compound & space group & case & functional & remark & result & expt. \\
\hline
MgS$_2$O$_3$ & Pnma & - & r2SCAN & - & shear modulus 33 GPa; Young's modulus 81 GPa & - \\
Ta$_{13}$Nb$_2$Tl & P4/nmm & - & r2SCAN & - & magnetic moment 0.00 μB/atom & - \\
MgPtSi(20$\bar{2}$1) surface & P$\bar{6}$2m & - & r2SCAN & - & surface energy 1.11 J/m2 & - \\
La$_3$GeN(110) surface & Pm$\bar{3}$m & - & r2SCAN & - & work function 2.41 eV & - \\
Ca$_2$Fe$_2$O$_5$ (dicalcium ferrite) & Ima2 & - & r2SCAN & - & bulk modulus 136 GPa & - \\
CsBe$_4$P$_3$ & P4/mmm & - & r2SCAN & - & calculated band gap 1.18 eV & - \\
BiPdTe(11$\bar{2}$1) surface & P6$_3$/mmc & - & r²SCAN+rVV10 & perhaps lowered by a distortion & surface energy 0.12 J/m2 & - \\
NaCrMo$_2$O$_8$ & C2/c & - & r²SCAN+U & - & overpotential of oxygen evolution 0.60 V; free energy of the step from OH to O 1.28 eV; free energy of adsorbed OH 0.83 eV; distance from 1.6 eV of the free energy of the step from OH to O 0.32 eV & - \\
BiAl₂Te₄ & P4/nnc & - & HSE06 & - & calculated least direct gap 2.30 eV; calculated band gap with spin-orbit coupling 1.32 eV & - \\
NaSbTe2 & Fd-3m & - & r²SCAN+rVV10 & - & calculated band gap 1.13 eV & NaSbTe2 (alloy, Fm-3m): band gap 0.47 eV \\
GeSi$_8$C$_9$ & P3m1 & - & DD-r²SCANH with spin-orbit coupling & - & excess of the least direct gap over the band gap by DD-r2SCANH 1.74 eV & - \\
Rb$_5$Ti$_{12}$N$_{18}$ & P2/m & - & r2SCAN & - & magnetic moment 0.00 μB/atom & - \\
epsilon-Fe$_5$Al$_8$ & - & - & r2SCAN & - & magnetic moment 0.00 μB/atom & - \\
SbSe$_2$ & C2/m & - & HSE06 & - & calculated least direct gap 1.75 eV & - \\
Sr$_8$O$_7$ & Fm$\bar{3}$m & - & G₀W₀@r²SCAN (with r²SCAN's spin-orbit coupling added) & - & calculated least direct gap by G0W0 with spin-orbit coupling 2.44 eV; calculated excess of the least direct gap over the band gap by G0W0 with spin-orbit coupling 0.65 eV & - \\
HgCdHf$_2$O$_6$ & R3 & - & HSE06 & - & calculated least direct gap 3.59 eV; calculated band gap with spin-orbit coupling 3.40 eV; density 9.45 g/cm³; energy above competing phases 76 meV/atom & - \\
VMo$_7$ & P4/mmm & - & r2SCAN & - & magnetic moment 0.00 μB/atom & - \\
La10Mg5Ga2Ge3O29 & P1 & - & r²SCAN+U & - & shear modulus 83 GPa; Young's modulus 211 GPa & - \\
Pd$_4$Au$_2$Hg$_2$Sb(130) surface & Cmmm & - & r2SCAN & - & work function 4.54 eV & - \\
IrPd$_3$Sb$_4$ & P$\bar{3}$m1 & - & r2SCAN & - & density 10.17 g/cm³; energy above competing phases 56 meV/atom; cohesive energy 4.08 eV/atom; states at Fermi level 0.44 per eV per atom & - \\
La$_3$Ge$_5$ & P$\bar{6}$2c & - & r2SCAN & - & volume 24.9 Å³/atom & - \\
TiCoGa4Si & P4/mmm & - & r2SCAN & - & density 6.66 g/cm³; energy above competing phases 142 meV/atom; cohesive energy 3.86 eV/atom; states at Fermi level 0.44 per eV per atom & - \\
HfW7N12 & P-31m & (2-1-14) surface & r2SCAN & - & surface energy 2.24 J/m2 & - \\
senarmontite (diantimony trioxide) & - & - & r2SCAN & - & density 5.36 g/cm³; cohesive energy 4.10 eV/atom & density 5.5 g/cm³ (senarmontite, specific gravity of mineral); Sb2O3 (phase not stated): cohesive energy 4.14 eV per atom (heats of formation) \\
MgPd$_2$Ga & P6$_3$/mmc & - & r2SCAN & - & magnetic moment 0.00 μB/atom & - \\
ThZrO$_4$ & P2$_1$ & - & r2SCAN & - & formation energy -3.87 eV/atom & - \\
BaTh(BO₃)₂ & R-3 & - & r2SCAN & - & shear modulus 29 GPa; Young's modulus 77 GPa & - \\
Nb$_3$Rh(100) surface & P4/mmm & - & r2SCAN & - & surface energy 2.13 J/m2 & - \\
TiGeSi(001) surface & Fdd2 & - & r2SCAN & - & surface energy 1.60 J/m2 & - \\
KNa$_3$Li$_2$Sb$_2$ & R$\bar{3}$m & - & HSE06 with spin-orbit coupling & - & calculated band gap 1.56 eV & - \\
Zr14NbAg2Hg2Sn & P42/m & (120) surface & r²SCAN+rVV10 & - & surface energy 2.01 J/m2 & - \\
LiGdHg$_{22}$Cd$_8$S$_{32}$ & P1 & - & r²SCAN+rVV10 & - & shear modulus 13 GPa; Young's modulus 36 GPa & - \\